Simulation summary

In4GaPSb4 (space group R3m) by HSE06 -> average volume per atom 31.9 Å³ per atom
YAgSe2 (space group P-3m1) by PBEsol -> average volume per atom 22.9 Å³ per atom
1T-hafnium disulphide by MACE-MPA-0+D3(BJ) (machine-learned potential) -> average volume per atom 21.6 Å³ per atom
Ba3SnO4 (space group I4/mmm) by PBEsol -> average volume per atom 19.3 Å³ per atom
MoFe3 (space group I4/mmm) by PBEsol (remark: doubtful) -> average volume per atom 11.3 Å³ per atom
CsIrS2 (space group P-3m1) by AM05 -> average volume per atom 22.3 Å³ per atom
Cu3Au2Sn (space group C2/m) by LDA (remark: doubtful: it relaxed to a cell whose proportions differ from the given one's by over 8%) -> average volume per atom 14.8 Å³ per atom
Cd4HgSeTe4 (space group I-4), -1.2% uniaxial strain along [110] by PBEsol -> average volume per atom 32.8 Å³ per atom
indium orthotantalate (InTaO4) (space group Cmmm), -1% [100] uniaxial strain by LDA -> average volume per atom 11.9 Å³ per atom; vs expt.: unstrained InTaO4 (P2/c): volume = 11.98 Å³/atom (diffraction)
In4BSb5 (space group Imm2), (001) plane strained biaxially by +0.5% by HSE03 -> average volume per atom 31.3 Å³ per atom
Cd4SSeTe2 (space group P-42m) by r2SCAN -> average volume per atom 31.0 Å³ per atom
Al2PAs (space group P-4m2), (110) plane strained biaxially by -2% by PET-MAD-S 1.6+D3(BJ) (machine-learned potential) -> average volume per atom 20.9 Å³ per atom
TaCoRh (space group C2/m), (001) plane strained biaxially by -1.5% by HSE06 -> average volume per atom 13.4 Å³ per atom
CaIrMnSi2 (space group I-4m2) by vdW-DF-cx -> average volume per atom 16.3 Å³ per atom
Cs2TaOBr3Cl2 (space group Fmm2) by LDA -> average volume per atom 28.4 Å³ per atom
10H-carborundum (space group P3m1), pressure: 8 GPa by PET-MAD-S 1.6 (machine-learned potential) -> average volume per atom 10.0 Å³ per atom; vs expt.: SiC (P3m1) at ambient pressure: volume = 10.34 Å³/atom (diffraction)
Hf2ZrIn3 (space group Cmmm) by HISS -> average volume per atom 21.5 Å³ per atom
Mn2AlGe (space group I4mm), +2% [110] uniaxial strain by r2SCAN+rVV10 -> average volume per atom 13.4 Å³ per atom
CaAg (space group Cmcm) by HSE06 -> average volume per atom 27.8 Å³ per atom; vs expt.: volume = 27.05 Å³/atom (diffraction)
fergusonite lanthanum orthoniobate (space group C2/c) by PET-OMAD-S (machine-learned potential) -> average volume per atom 14.0 Å³ per atom; vs expt.: volume = 13.85 Å³/atom (diffraction)
SnSi4Ge2C (space group Cm), (001) plane strained biaxially by -4.5% by PBEsol -> average volume per atom 18.0 Å³ per atom
NbSnS2Se2 (space group P-3m1), (0001) plane strained biaxially by -1.2% by rVV10 -> average volume per atom 22.7 Å³ per atom
InGaNAs (space group P3m1) by optB88-vdW -> average volume per atom 20.0 Å³ per atom
Nb3S2 (space group I4/mmm) by r2SCAN+D3(BJ) -> average volume per atom 16.9 Å³ per atom
In4SbBi3 (space group P-43m) by HISS -> average volume per atom 36.7 Å³ per atom
GeSc4STe6 (space group P-3m1) by rVV10 -> average volume per atom 28.6 Å³ per atom
Ba2SrMn2O8 (space group R-3m), (0001) plane strained biaxially by +1.5% by r2SCAN+rVV10 -> average volume per atom 15.1 Å³ per atom
K5AuO2Te (space group P4/mmm) by PET-OMAD-S (machine-learned potential) -> average volume per atom 29.0 Å³ per atom
CdHgS2 (space group R3m), pressure: 1.5 GPa by r2SCAN -> average volume per atom 25.1 Å³ per atom
FeMn4 (space group I4/m), pressure: 12 GPa by HISS -> average volume per atom 14.8 Å³ per atom
platinum digermanide (PtGe2) (space group Fm-3m) by optB86b-vdW -> average volume per atom 18.4 Å³ per atom; vs expt.: PtGe2 (Pnnm): volume = 17.39 Å³/atom (diffraction)
La2Ni3P4 (space group P-4m2) by LDA -> average volume per atom 15.9 Å³ per atom